Calculated properties

Within HSE06+D3(BJ)-ATM, tetragonal LuSiGeNbO8 in I-4m2 is found to have a calculated band gap of 4.38 eV.
Within revPBE, rhombohedral CsNaF2 in R-3m ((0001) plane strained biaxially by +0.5%) is found to have a calculated band gap of 5.41 eV.
Within MACE-MPA-0 (machine-learned potential), hexagonal titanium monocarbide (TiC) in P6_3mc is found to have a volume of 12.0 Å³ per atom. Experimentally, TiC (Fm-3m) has a volume of 10.13 Å³/atom (diffraction).
triclinic lithium ditungstate (Li2W2O7) in P-1 was studied in PET-OMat-S (machine-learned potential), where its volume equals 13.1 Å³ per atom. As measured, it has a volume of 12.26 Å³/atom (diffraction).
α-PbO2-type SnO2 in Pbcn (-1% biaxial strain in the (010) plane) was studied in DFT (PBEsol), where its energy relative to the unstrained cell equals 2.446 meV/atom and its mean in-plane stress, positive in tension equals -3.025 GPa.
Within EAM (force field), rhombohedral CoNi2Cu2 in R-3m is found to have a lowest optical phonon at the zone centre (negative if imaginary) of 75.53 cm⁻¹.
trigonal Al2Re in P-3m1 was studied in SevenNet-l3i5 (machine-learned potential), where its elastic constant C11 equals 317.9 GPa, its elastic constant C12 equals 251.1 GPa, its elastic constant C13 equals 146.4 GPa, its elastic constant C33 equals 472.5 GPa and its elastic constant C44 equals 42.00 GPa.
Within DFT (PBEsol), tetragonal Y5Ni2Bi in I4/mcm ((001) plane strained biaxially by -2.4%) is found to have a volume of 23.9 Å³ per atom.